DFT results

Ge7Sn5 (P3) was studied in PET-OMAD-S (machine-learned potential), where its volume equals 27.5 Å³/atom.

Br3ClCs4 (Cmmm) (-1.5% (001) biaxial strain) was studied in GGA-PBE, where its calculated band gap equals 4.44 eV.

MgZn5O6 (R3) was studied in GGA-PBEsol, where its volume equals 11.9 Å³/atom.

Within LDA, HgS2Zn (P3m1) (-3.6% (0001) biaxial strain) (remark: without LO-TO splitting) is found to have a top optical phonon of 360 cm-1.

Co3Li5O10Zr2 (P1) was studied in r²SCAN, where its largest spin moment on one atom equals 2.990 μB.

Within PET-OMat-S (machine-learned potential), C2Si3 (R3m) is found to have an energy of formation of 0.46 eV/atom.

HfSi4Zr3 (Pm) was studied in SevenNet-0 (machine-learned potential), where its bulk modulus equals 141 GPa.

Within GGA-PBE, Cs2MnFeS4 (Imm2) (-1% biaxial strain in the (001) plane) (remark: not the ground state) is found to have a net moment of 0.54 μB/atom.

Measurements on unstrained SiO2 (P42/mnm) find an optical gap of 8.75 eV (single crystal, 290 K, optical absorption threshold). Within r²SCAN, silica (Fddd) ([100] axis strained by +1%, remaining dimensions unchanged) is found to have a calculated smallest direct gap of 6.246 eV.

HgSe2Zn (P3m1) was studied in r²SCAN, where its lattice constant a equals 4.169 Å, its lattice constant c equals 34.63 Å, its density equals 6.751 g/cm³, its mean distance to the nearest neighbour equals 2.530 Å, its shortest distance from Se to its first shell of neighbours equals 2.441 Å and its longest distance from Se to its first shell of neighbours equals 2.650 Å.

KLiH2S2 (P-4m2) was studied in r²SCAN (remark: doubtful), where its hole mass (harmonic mean over directions) equals 1.189 m_e.

Within GFN1-xTB (tight binding), Al2GaIn2P5 (Cm) (-2% (010) biaxial strain) is found to have a volume of 22.7 Å³/atom.

As3Ga2In (C2221) was studied in GGA-PBEsol, where its volume equals 24.4 Å³/atom.

As measured, Fe (bct, I4/mmm) has a saturation moment per atom of 2.2 μB (40 K, 0.8 nm film on MgO(001), Au capped, polarised neutron reflection). Fe (I4/mmm) (+2.4% uniaxial strain along [001], other dimensions held) was studied in GGA-PBE, where its net moment equals 0.00 μB/atom.

Within GGA-PBE, Sn3SiO8 (Cmmm) (+3% uniaxial strain along [001], other dimensions held) (remark: doubtful) is found to have a mean electronic relative permittivity of 4.913 and a long-wavelength refractive index (mean over directions) of 2.216.

Within GGA-PBEsol, Se2Te2TiW (P-6m2) is found to have a density of states within about 0.2 eV of the Fermi level of 0.435 states/eV per atom.

Experiment gives Ni (Fm-3m) a bulk modulus of 177.3 GPa (293 K, unmagnetised, soft). Within LDA, face-centered cubic nickel is found to have a bulk modulus of 252 GPa.

In2CS (R3m) was studied in PET-MAD-S 1.6 (machine-learned potential), where its lowest optical phonon at the zone centre (negative if imaginary) equals 70.20 cm⁻¹.

CdHgZn2S4 (P3m1) was studied in r²SCAN, where its mean electron mass equals 0.13 m_e.

HfWCSi (R3m) (+1.6% biaxial strain in the (0001) plane, other dimensions held) was studied in r²SCAN, where its density of states within about 0.2 eV of the Fermi level equals 0.214 states/eV per atom, its mean Fermi velocity equals 3.587 10⁵ m/s, its energy relative to the unstrained cell equals 9.322 meV/atom and its mean in-plane stress, positive in tension equals 6.542 GPa.

Eu3Ge2Si3 (P-62c) was studied in PBE+U, where its net moment equals 2.65 μB/atom.

As measured, CuInS2 (I-42d) has a formation enthalpy of -0.574 eV per atom (give or take 0.034, from 902 to 1,110 K, by Knudsen-cell mass spectrometry). Within MS2, chalcopyrite copper indium sulfide (remark: doubtful: it includes the strain energy of another functional's geometry) is found to have an energy of formation of -0.48 eV/atom.

Within PW91, MoO9W2 (Cmmm) (+1.6% (001) biaxial strain) is found to have an energy relative to the unstrained cell of 10.38 meV/atom and a mean in-plane stress, positive in tension of 6.590 GPa.

AgFeO4Ti (Imma) was studied in PBE+U, where its largest spin moment on one atom equals 4.250 μB.

Ba2LiO6Os (Fm-3m) (+1.5% biaxial strain parallel to (111), zero out-of-plane strain) was studied in GGA-PBE, where its mean distance to the nearest neighbour equals 2.147 Å, its shortest distance from O to its first shell of neighbours equals 1.918 Å and its longest distance from O to its first shell of neighbours equals 1.918 Å.

Within GGA-PBE, AgCl6CrCs2 (P-3m1) ([11-20] axis strained uniaxially by +1%) is found to have a largest spin moment on one atom of 2.866 μB, an energy relative to the unstrained cell of 0.086 meV/atom and a uniaxial stress, positive in tension of 0.162 GPa.

2H-BaMnO3 (P63/mmc) (spins ferromagnetic) was studied in GGA-PBE, where its net moment equals 0.60 μB/atom.

Al7As2Sb5 (R3m) was studied in GGA-PBE, where its mean electron mass equals 0.09 m_e.

FeMgO2 (R-3m) (+1.6% biaxial strain parallel to (0001), zero out-of-plane strain) was studied in GGA-PBE, where its density of states within about 0.2 eV of the Fermi level equals 0.462 states/eV per atom, its mean Fermi velocity equals 2.006 10⁵ m/s, its spin polarisation near the Fermi level equals -100 % and its largest spin moment on one atom equals 3.560 μB.

Within PET-MAD-S 1.6 (machine-learned potential), orthorhombic perovskite barium titanate (+2.4% (001) biaxial strain) is found to have an energy relative to the unstrained cell of 14.46 meV/atom and a mean in-plane stress, positive in tension of 7.050 GPa.

Within PET-MAD-S 1.6 (machine-learned potential), AlIn3NSb3 (R3m) (+1.2% (0001) biaxial strain) is found to have an energy relative to the unstrained cell of 2.556 meV/atom and a mean in-plane stress, positive in tension of 1.227 GPa.

Within HSE06, SnNb2S6 (P-3m1) (on the lattice of SnPt2S6) is found to have a calculated band gap of 0.00 eV.